Calculated properties

formula, space group, functional, average volume per atom [Å3/atom], experimental value
Na₂MnGe₂Se₆, "I4/mcm, no. 140", r2SCANh, 27.6, "volume = 26.19 Å³/atom (153 K, diffraction)"
Ba₂ZnSi₂O₇, "C2/c, no. 15", r2SCANh, 14.8, "volume = 14.81 Å³/atom (293 K, diffraction)"